When bulk CuLaOSe (P4/nmm) is measured, the band gap is 2.8 eV (powder, diffuse reflectance absorption edge). Within DFT-HSE06, CuLaOSe (100) in No. 129 (8.0 Å thin film) is found to have a computed electronic band gap of 2.35 eV.
Within HSE06@PBE, Ca3As2O8 in R-3m is found to have a computed electronic band gap of 6.04 eV.
A (0001) surface slab of Sb (ca. 15 Å thick, outermost antimony exchanged for tin) was studied in DFT-HSE06, where its computed electronic band gap equals 0.00 eV.
Experiment gives GePt (Pnma) a band gap of 0 eV (B31, a metal, no gap). orthorhombic GePt was studied in revPBE, where its computed electronic band gap equals 0.00 eV.
When Ga0.75Al0.25As (alloy, F-43m) is measured, the band gap is 1.81 eV (film, 300 K, direct, reflectivity). Within HSE06@PBE, the (11-20) surface of Ga3AlAs4 in P3m1 (10.0 Å film) is found to have a computed electronic band gap of 1.93 eV.
N3NbTi2 (001) in No. 139 (6.5 Å thin film) was studied in DFT-PBEsol, where its computed electronic band gap equals 0.00 eV.
ClO3Rb in No. 160 was studied in GW (G0W0 from PBE), where its computed electronic band gap equals 8.47 eV.
Within PBE0@PBE, Ge3Sn2SiN8 in Pm is found to have a computed electronic band gap of 3.27 eV.
Within HSE06@PBE, a 2D form of As4S3Se3 is found to have a computed electronic band gap of 1.48 eV.
Within PBE0@PBE, CdMgSSe in No. 156 is found to have a computed electronic band gap of 2.98 eV.
Within DFT-PBE, LuY2Ni3Sb3 in P3m1 is found to have a computed electronic band gap of 0.25 eV.
Within SCAN, AsBeNa (11-20) in No. 194 (5.7 Å thin film) is found to have a computed electronic band gap of 1.59 eV.
O4SnTi in No. 31 was studied in PBEsol+U, where its computed electronic band gap equals 1.96 eV.
Within DFT-PBE, HfO4Sn (010) in No. 11 (7.0 Å thin film) is found to have a computed electronic band gap of 2.80 eV.
Within HSE06@PBE, a 2D form of Cd3Se4Zn in No. 121 (layer count 1) is found to have a computed electronic band gap of 2.88 eV.
A (0001) surface slab of Al (ca. 12 Å thick, outermost aluminum exchanged for indium) was studied in DFT-PBE, where its computed electronic band gap equals 0.00 eV.
In the lab, bulk PbSeO3 (P21/m) shows a band gap of 3.17 eV. The (001) surface of PbSeO3 in P21/m (19.2 Å film) was studied in HSE06@PBE (remark: doubtful: the cells may differ in a second way, such as a distortion that only some of them made, so their differences needn't come from the stated change), where its computed electronic band gap equals 4.29 eV.
Within PBE+D3(BJ), AgPS3 in No. 12 is found to have a computed electronic band gap of 1.31 eV.
Within DFT-HSE06, Ge2HfO8Ti in No. 71 is found to have a computed electronic band gap of 3.19 eV.
Experiment gives MgN2Si (Pna21) a band gap of 5.6 eV (wurtzite-type superstructure, orthorhombic, powder, X-ray absorption and emission spectroscopy). Within LAK, orthorhombic MgN2Si is found to have a computed electronic band gap of 5.24 eV.
As measured, SeSn (alpha phase monolayer, staggered black-phosphorus type, Pnma) has a band gap of 2.12 eV (monolayer, film, 4.2 K, scanning tunneling spectroscopy). Within HSE06@PBE, a 2D form of alpha-SeSn in No. 62 (N = 3 layers) (remark: doubtful: the k-points may have missed a band edge, or a crossing of bands) is found to have a computed electronic band gap of 1.20 eV.
InGa2B2P5 in I-4m2 was studied in LAK, where its computed electronic band gap equals 0.96 eV.
In experiments on bulk PtS (P42/mmc), the band gap is 0.64 eV (thermal gap). Within DFT-HSE06, tetragonal PtS (101) (12.1 Å thin film) is found to have a computed electronic band gap of 1.40 eV.
Experimentally, IrMn3 (L12 (AuCu3 type), Pm-3m) has a band gap of 0 eV (metallic, no gap). Within WC, IrMn3 in No. 194 is found to have a computed electronic band gap of 0.00 eV.
As measured, bulk AlSb (zincblende, F-43m) has a band gap of 1.6 eV (0 K). AlSb (110) (19.6 Å thin film) was studied in WC, where its computed electronic band gap equals 0.57 eV.
A 2D form of matlockite-type BrFPb (N = 2 layers) was studied in HSE06@PBE, where its computed electronic band gap equals 3.70 eV.
The (11-20) surface of Sn2GeSTe2 in P3m1 (6.3 Å film) was studied in DFT-PBE, where its computed electronic band gap equals 0.35 eV.
A (010) film of WGeSi (about 8 Å thick ({001} on the underlying tetragonal axes), with Pt for the outermost Ge) was studied in LDA (VWN), where its computed electronic band gap equals 0.00 eV.
Within HSE03, a 2D form of GeS2Se2Sn in No. 10 (N = 3 layers) is found to have a computed electronic band gap of 0.68 eV.
Measurements on CsAu (Pm-3m) find an optical gap of 2.6 eV (optical absorption). CsCl-type CsAu in Pm-3m was studied in HSE06@PBE, where its computed electronic band gap equals 1.24 eV.
Experimentally, Si2W (hexagonal, P6222) has a band gap of 0.4 eV (film, thermal gap from intrinsic region above 800 K, metastable phase, sheet resistivity vs temperature). C40 Si2W (0001) (11.1 Å thin film) was studied in DFT-PBE, where its computed electronic band gap equals 0.00 eV.
Experimentally, bulk PbBr2 (Pnma) has a band gap of 4.1 eV (8 K, two-photon excitation spectroscopy). Within rVV10, a sheet of PbBr2 in P3m1 (4 layers) is found to have a computed electronic band gap of 2.32 eV.